DFT results

DFT-PBEsol predicts that CrMoPAs3 in Cm has a volume of 15.0 Å³/atom. vdW-DF3-opt2 gives CrRh intermetallic in R-3m (remark: not the ground state; doubtful) a density of states within about 0.2 eV of the Fermi level of 1.218 states/eV per atom, a mean Fermi velocity of 4.052 10⁵ m/s and an energy relative to the Pmma structure of 139.0 meV/atom. DFT-r2SCAN predicts that barium aluminum hafnium oxide (BaAl2Hf2O8) in P-3 has an electron effective mass of 0.51 m_e. DFT-HSE06 predicts that CmPt2 in Fd-3m has a calculated band gap of 0.00 eV. DFT-PBEsol gives manganese monogermanide in P6/mmm a volume of 14.5 Å³/atom. DFT-r2SCAN gives WCu7 intermetallic in I4/mmm a density of states within about 0.2 eV of the Fermi level of 0.369 states/eV per atom. GW (G0W0 from PBE) gives zinc scandium tin nitride (ZnSc2SnN4) in Pm a calculated band gap of 1.61 eV. DFT-PBEsol predicts that In4Pb intermetallic in P-3m1 has a density of states within about 0.2 eV of the Fermi level of 0.443 states/eV per atom. DFT-r2SCAN predicts that MgIn2ZnSn2 in Ibam has a density of states within about 0.4 eV of the Fermi level of 0.351 states/eV per atom. mBEEF gives LaYCu4Si4 in Cmmm (remark: doubtful: it includes the strain energy of another functional's geometry) a formation energy of -0.56 eV/atom. DFT-PBEsol gives ordered GaAs0.75Sb0.25 in P-4m2 (lattice parameters set to In4As3Sb values) an elastic constant C44 of 30.28 GPa, a Poisson's ratio (Hill average) of 0.059, a longitudinal speed of sound in a polycrystal of 3.628 km/s, a transverse speed of sound in a polycrystal of 2.483 km/s and an elastic Debye temperature of 260.5 K. DFT-PBEsol predicts that silver cadmium aluminum telluride (AgCd2AlTe4) in I-42m has an elastic constant C13 of 38.95 GPa, an elastic constant C33 of 56.98 GPa, an elastic constant C44 of 21.41 GPa, a Poisson's ratio (Hill average) of 0.345, a longitudinal speed of sound in a polycrystal of 3.422 km/s and a transverse speed of sound in a polycrystal of 1.663 km/s. revM06 predicts that magnesium gallium fluoride (MgGaF5) in C2/c has a calculated band gap of 10.21 eV. vdW-DF3-opt1 predicts that A15 V3Ge in Pm-3n (+1% uniaxial strain along [110]) has a density of states within about 0.2 eV of the Fermi level of 1.538 states/eV per atom, an energy relative to the unstrained cell of -0.075 meV/atom and a uniaxial stress, positive in tension of 0.950 GPa. PET-OMAD-S (machine-learned potential) gives PbZnSSe in P2/m a lowest optical phonon at the zone centre (negative if imaginary) of -129.8 cm⁻¹. When Ba2YNbO6 (Fm-3m) is measured, the volume is 14.99 Å³/atom (diffraction). PET-OMAD-S (machine-learned potential) predicts that cubic double perovskite BYNO has a volume of 14.9 Å³/atom.